Calculated properties

| Formula | Space group | Case | Theory | Remark | Cell volume per atom [Å^3/atom] | experimental value |
|---|---|---|---|---|---|---|
| AgTaO3 | C2/m | - | DFT-r2SCAN | - | 13.3 | AgTaO3 (R3c): volume 12.10 Å³/atom (diffraction) |
| C38H22 | P21/c | - | HSE06+D3(BJ) | doubtful: the cell isn't fully relaxed | 10.3 | volume 10.64 Å³/atom (173 K, diffraction) |
| CaRu<sub>2</sub>S<sub>5</sub>O | Cm, No. 8 | uniaxial strain ∥ [100]: +1% | DFT-r2SCAN | - | 16.7 | - |
| SnPt<sub>2</sub>S<sub>3</sub>Se<sub>3</sub> | P3m1, No. 156 | - | r²SCAN+D3(BJ) | - | 21.3 | - |